DFT results

orthorhombic VAgCs$_2$O$_4$ (Cmc2$_1$) was studied in r²SCAN, where its largest local magnetic moment (spin contribution) equals 0.000 μB.
trigonal ZnCd$_5$Te$_6$ (P3m1) (+2.25% equibiaxial strain in (11-20), other strain components zero) was studied in PET-OMAD-S (machine-learned potential), where its E(ε) − E(0) equals 9.555 meV per atom and its average in-plane normal stress (+ tensile, − compressive) equals 1.948 GPa.
Within GGA-PBEsol, orthorhombic CuAgAs2S2 (#31) is found to have a volume of 20.8 Å^3/atom.
Within GGA-PBEsol, trigonal GaAl$_2$P$_2$As (P3m1) is found to have a calculated band gap of 1.13 eV.
Within LDA, trigonal Mo$_4$S$_2$SeTe$_5$ (P3m1) (uniaxially strained by +2% along [11-20], zero transverse strain) is found to have a calculated band gap of 0.00 eV.
rhombohedral CrMnO$_3$ (R3) was studied in GGA-PBE (remark: doubtful), where its largest local magnetic moment (spin contribution) equals 4.032 μB.
monoclinic ordered Ta$_{0.5}$Nb$_{0.5}$N (C2/m) ((001) in-plane biaxial strain of -3%) was studied in GGA-PBE, where its calculated band gap equals 0.00 eV.
tetragonal NiFe$_2$ (I4/mmm) (relaxed from I4/mmm) was studied in r²SCAN, where its net spin moment equals 2.08 μB per atom.
orthorhombic CuLi$_3$F$_6$ (Pna2$_1$) was studied in GGA-PBE, where its largest local magnetic moment (spin contribution) equals 1.068 μB.
Within PET-OMAD-S (machine-learned potential), monoclinic Ge4SSeTe2 (C2/m) is found to have a VRH shear modulus G of 31.92 GPa, a Hill-averaged Young's modulus of 81.12 GPa, a Poisson's ratio from the Hill-averaged bulk and shear moduli of 0.271, a polycrystalline longitudinal sound velocity of 4.130 km s⁻¹, an isotropic aggregate V$_S$ of 2.317 km s⁻¹ and a θ$_D$ from the mean sound velocity of 270.2 K.
orthorhombic TiFeBiPbO$_6$ (Imm2) ((001) in-plane biaxial strain of +3%) was studied in GGA-PBEsol (remark: doubtful), where its hole effective mass m$_h$* harmonically averaged over directions equals 1.715 m_e.
double perovskite CoSr$_2$TeO$_6$ was studied in PBE+U, where its a equals 5.723 angstrom, its lattice constant b equals 5.705 angstrom, its c-axis lattice parameter equals 9.808 angstrom and its β (conventional cell) equals 125.5 °. When it is measured, a = 5.644 Å (powder, 298 K, joint X-ray and neutron Rietveld refinement, on the paper's own axes).
Within PET-OMAD-S+D3(BJ) (machine-learned potential), kesterite CZTSe (I-4) ((001) in-plane biaxial strain of -0.75%) is found to have an E(ε) − E(0) of 0.509 meV per atom and an average in-plane normal stress (+ tensile, − compressive) of -0.490 GPa.
Within GW (G₀W₀@PBEsol), wurtzite indium phosphide (P6$_3$mc) is found to have a calculated band gap of 0.92 eV. Measurements on InP (P63mc) find a band gap of 1.42 eV (nanostructure, 300 K, photoluminescence).
Within GGA-PBE, open-framework silicon (Si24) ((100) in-plane biaxial strain of -3%) (remark: doubtful: the gap is so narrow that the bands may be inverted) is found to have a hole effective mass m$_h$* harmonically averaged over directions of 0.299 m_e. Experiment gives unstrained Si (phase not stated) a hole mass of 0.16 m_e (lowest hole mass).
Within GGA-PBE, Ba2ZrTiO6 (P4/mmm) (remark: doubtful) is found to have a hole effective mass m$_h$* harmonically averaged over directions of 1.343 m_e.
Within PBE+D3(BJ), trigonal In$_3$P$_2$Sb (P3m1) (remark: doubtful: the k-mesh, or the interpolation on it, may be too coarse) is found to have a VRH shear modulus G of 19.99 GPa, a Hill-averaged Young's modulus of 53.50 GPa, a C$_{11}$ of 82.51 GPa, a C$_{12}$ of 49.17 GPa, a Poisson's ratio from the Hill-averaged bulk and shear moduli of 0.338 and a calculated Vickers hardness (empirical relation) of 3.018 GPa.
Within GGA-PBEsol, a sheet of Mo2S3Se (+2% biaxial strain in its plane) is found to have a hole effective mass m$_h$* harmonically averaged over directions of 2.558 m_e, an E(ε) − E(0) of 11.03 meV per atom and an average in-plane stress (tensile positive) of 3.073 N/m.
Within r2SCAN+D3(BJ), orthorhombic Al$_3$B$_5$N$_8$ (Amm2) is found to have a calculated band gap of 3.09 eV.
hcp Ag (P63/mmc) (started as hcp) was studied in EAM (force field), where its energy difference ΔE with respect to the P63/mmc phase equals 0.16 meV per atom.
Within GGA-PBE, orthorhombic Cr$_2$TbAs$_2$ (Pmmn) is found to have a heat of formation of -0.35 eV per atom.
tetragonal PdCoMn$_2$ (P4/mmm) was studied in GGA-PBEsol, where its net spin moment equals 2.24 μB per atom.
Within GGA-PBE, CrTiHfN3 (P3m1) (-1% biaxial strain in the (0001) plane) is found to have a volume of 9.9 Å^3/atom.
Within GGA-PBEsol, monoclinic NbLaBa$_2$O$_6$ (C2/m) ((001) in-plane biaxial strain of -3.6%) is found to have a wavenumber of the lowest-lying optical phonon at the Brillouin zone centre (negative if imaginary) of 99.88 cm^-1.